Computed values

r2SCAN predicts that tetragonal SnZn2Al3 [P4/mmm, No. 123] has a density of electronic states g(E) within roughly 0.2 eV on either side of the Fermi level of 0.404 states/eV per atom.
SevenNet-l3i5+D3(BJ) (machine-learned potential) predicts that Zn2HfTiO6 [R3] has a C44 of 67.60 GPa, a ν_H of 0.335, a polycrystalline P-wave velocity of 6.410 km s⁻¹, a polycrystalline transverse sound velocity of 3.194 km s⁻¹ and a θ_D from elastic constants of 480.2 K.
PET-OMat-S (machine-learned potential) predicts that tetragonal Al3Ir4Ti [I4/mmm, No. 139] (remark: without LO-TO splitting) has a highest phonon wavenumber at q = 0 (without LO–TO splitting) of 411 cm^-1.
MACE-MPA-0 (machine-learned potential) gives monoclinic Tl2CaI4 [C2/m, No. 12] (at 3 GPa) a mean atomic volume of 37 A^3/atom.
PBEsol gives monoclinic AgCsAsCl6 [C2, No. 5] a lowest zone-center optical phonon frequency (negative if imaginary) of 25.54 cm^-1.
PET-OMat-S (machine-learned potential) predicts that monoclinic Al2GaInSb2As2 [Cm, No. 8] has a mean atomic volume of 28 A^3/atom.
PET-MAD-S 1.6 (machine-learned potential) gives Mg3HgZn4Te8 [P3m1] a C44 of 11.12 GPa, a ν_H of 0.332, a polycrystalline P-wave velocity of 3.425 km s⁻¹, a polycrystalline transverse sound velocity of 1.718 km s⁻¹ and a θ_D from elastic constants of 182.1 K.
optPBE-vdW predicts that tetragonal Al2Zn2Ba [P4/mmm, No. 123] has a density of electronic states g(E) within roughly 0.2 eV on either side of the Fermi level of 0.420 states/eV per atom.
r2SCAN predicts that FeRh2In [P4/mmm] (at 6 GPa) has a net magnetization of 1.2 μB per atom.
TASK predicts that rhombohedral Hg3CdMgTe5 [R3m, No. 160] has a hole effective mass m_h* harmonically averaged over directions of 0.123 m_0.
M06-HF gives monoclinic Cd2K2SPo2 [C2/m, No. 12] a calculated electronic band gap of 6.6 eV.
DD-RSH-CAM gives orthorhombic GaInB2N4 [Amm2, No. 38] a calculated minimum direct band gap of 3.549 eV.
MS0 predicts that trigonal ZrAg2F6 [P-31m, No. 162] (remark: doubtful) has a hole effective mass m_h* harmonically averaged over directions of 9.275 m_0.
PBEsol gives La4Ti3O12 [R-3] (+0.75% biaxial strain in the (0001) plane) a mean atomic volume of 12 A^3/atom. In experiments on unstrained La4Ti3O12 (R-3), the volume is 12.33 Å³/atom (diffraction).
r2SCAN predicts that PbSe [P21/m] (at 1.5 GPa) has a mean atomic volume of 31 A^3/atom. Experiment gives PbSe (Fm-3m) at ambient pressure a volume of 28.67 Å³/atom (298 K, diffraction).
r2SCAN gives orthorhombic MoTi3 [Immm, No. 71] a density of electronic states g(E) within roughly 0.2 eV on either side of the Fermi level of 1.195 states/eV per atom and a mean Fermi velocity ⟨v_F⟩ of 2.804 10⁵ m/s.